First-principles data

Task: estimate the PET-OMat-S (machine-learned potential) result for CoAl5 [R-3c, no. 167].
Answer: bulk modulus 117 GPa

Task: estimate the PBE result for GeSi3 [Fmm2].
Answer: bulk modulus 75 GPa

Task: estimate the PBE0@PBE result for K4SnS4 [P-43m, no. 215].
Answer: calculated E_g (direct) 3.761 eV

Task: estimate the PBE result for BaNiO3-type barium titanium sulfide (at 3 gigapascals).
Answer: volumetric change -5.881 %

Q: What does PBE give for FeO [Fm-3m] (+0.5% biaxial strain in the (001) plane)?
A: The N(E) within ~0.2 eV of E_F is 0.637 states/eV per atom, the ⟨v_F⟩ is 3.179 10⁵ m/s, the spin polarization P close to the Fermi level is -96.45 % and the maximum local spin moment is 3.578 μ_B.
As measured, FeO (Fm-3m) has an ordered moment of 4.03 μB (for Fe, for the composition Fe₀.₉₉O, at 8 K, by neutron diffraction, on a powder).

Q: What does PET-MAD-S 1.6 (machine-learned potential) give for Zr2N2O [P21/m] (+3% biaxial strain in the (001) plane)?
A: The volume is 13.3 A^3/atom.

Q: What does PBE+D3(BJ) give for ReSTe [P-6m2, no. 187] (at 6 gigapascals)?
A: The volume is 18.4 A^3/atom.
Measurements on ReSTe (F-43m) at ambient pressure find a volume of 21.11 Å³/atom (296 K, diffraction).

Task: estimate the PBEsol result for a two-dimensional crystal of germanium selenide (strained -1.5% along both in-plane axes).
Answer: calculated E_g (direct) 0.725 eV